[the learned potential PET-OMATPES, at its own relaxed structure and not DFT's] U2RhBi2 (Pn-3m): volume V after geometry optimisation with a machine-learned force field = 29.08 Å³ per atom, formation energy ΔE_f with structures relaxed and evaluated by a machine-learned interatomic potential = -0.408 eV/atom, MLIP energy above competing phases (MLIP-relaxed structures) = 44 meV atom⁻¹
[r²SCAN] cubic ZnPd6Pr (Fm-3m, no. 225): formation enthalpy = -0.50 eV/atom
[r2SCAN+rVV10] monoclinic TaTe2 (C2/m, no. 12): V/N = 26.6 Å³ per atom
[r2SCAN+rVV10] K4Os2TaNbO12 (I41/amd): largest atomic magnetic moment = 1.11 μB, magnetization = 0.00 T, E(lowest non-FM order) − E(FM) = -202 meV per magnetic atom
[GGA-PBE] rhombohedral Zr6BaS8 (R-3, no. 148): V/N = 24.3 Å³ per atom
[r²SCAN] RbK2As (Fm-3m): formation enthalpy = -0.43 eV/atom
[r2SCAN+rVV10] cubic PbPtMgGd (F-43m, no. 216): volumetric mass density = 11.28 g cm⁻³, cohesive energy per atom = 4.32 eV/atom, electronic density of states at the Fermi level N(E_F) = 0.339 per eV per atom
[r²SCAN] quadruple perovskite Mn4Cu3CaO12 (Im-3, no. 204): volumetric mass density = 5.76 g cm⁻³, energy above the convex hull of competing phases = -8 meV atom⁻¹, cohesive energy per atom = 4.85 eV/atom
[r2SCAN+rVV10] monoclinic CrFeCs2S4 (C2/m, no. 12): formation enthalpy = -1.14 eV/atom
[r²SCAN] orthorhombic Zr3N3SBr (Cmcm, no. 63): computed direct band gap = 1.94 eV
[HSE06+D3] monoclinic ThCCl (C2/m, no. 12): magnetization M = 0.00 μB per atom
[r²SCAN] triclinic NbRbO3: V/N = 17.5 Å³ per atom; vs measured: volume = 17.24 Å³/atom (diffraction)